Simulation summary

Formula & Space group & System & observed & Theory & Result \\
\hline
copper(I) gallium oxide (CuGaO$_2$) & R3m, no. 160 & - & - & r²SCAN & density of electronic states g(E) within roughly 0.2 eV on either side of the Fermi level 0.337 states/eV per atom \\
Sr$_3$HfZr$_2$O$_9$ & P4/mmm, no. 123 & +2% uniaxial strain along [001], other dimensions held & - & revTPSS & electron band mass 0.51 m0 \\
Ni3Pd & Fm-3m & - & - & PBE & lowest zone-center optical phonon frequency (negative if imaginary) 164.4 cm⁻¹ \\
SnC$_{11}$ & P$\bar{6}$m2, no. 187 & - & - & GFN1-xTB (tight binding) & density of electronic states g(E) within roughly 0.4 eV on either side of the Fermi level 0.078 states/eV per atom \\
Ge$_3$Si$_2$C$_7$ & Cm, no. 8 & +2.4% biaxial strain in the (100) plane & - & r²SCAN & density of electronic states g(E) within roughly 0.4 eV on either side of the Fermi level 0.175 states/eV per atom \\
Hf$_5$NbN$_6$ & C2/m, no. 12 & -1% uniaxial strain along [100] & - & PBEsol & a 9.898 Å; lattice parameter b 4.480 Å; length of lattice vector c 6.358 Å; calculated density 13.28 g/cm3; average nearest-neighbor distance 2.211 Å; minimum first-shell distance around N 2.191 Å \\
InGaAl2O6 & R3 & +2.4% biaxial strain in the (0001) plane, other dimensions held & - & PBE0@PBE & computed bandgap 4.86 eV \\
PbSiCSn & Cm & at 0.5 GPa & - & PBEsol & lattice parameter b 3.215 Å; average nearest-neighbor distance 2.260 Å; minimum first-shell distance around C 1.861 Å; longest C bond length in the first coordination shell 1.892 Å \\
Zr$_3$W$_3$Al$_2$C$_4$ & P$\bar{3}$m1, no. 164 & - & - & PBE & formation energy per atom -0.44 eV atom⁻¹ \\
CsAg$_3$O$_2$ & P$\bar{3}$m1, no. 164 & - & - & PBE & a 5.794 Å; length of lattice vector c 5.665 Å; calculated density 4.926 g/cm3; average nearest-neighbor distance 2.356 Å \\
monoclinic hafnium dioxide & P2$_1$/c, no. 14 & +0.5% biaxial strain in the (010) plane & unstrained HfO2 (P21/c): volume = 11.53 Å³/atom (diffraction) & PET-OMAD-S (machine-learned potential) & cell volume per atom 11.4 Å³ per atom \\
Mg$_2$Sn$_2$STe$_3$ & Pmmm, no. 47 & - & - & PBE & density of electronic states g(E) within roughly 0.2 eV on either side of the Fermi level 0.102 states/eV per atom \\
Pr$_3$InN & Pm$\bar{3}$m, no. 221 & - & volume = 25.14 Å³/atom (diffraction) & CHGNet 0.3.0 (machine-learned potential) & cell volume per atom 26.6 Å³ per atom \\
HfW$_3$Mo$_2$N$_6$ & P$\bar{3}$m1, no. 164 & - & - & RPBE & density of electronic states g(E) within roughly 0.4 eV on either side of the Fermi level 0.413 states/eV per atom \\
orthorhombic perovskite CaVO$_3$ & - & - & - & PBE+U & cell volume per atom 11.2 Å³ per atom \\
AgCu$_4$As$_3$S$_4$ & Pm, no. 6 & -1.5% biaxial strain in the (001) plane & - & PET-MAD-S 1.6 (machine-learned potential) & cell volume per atom 19.1 Å³ per atom \\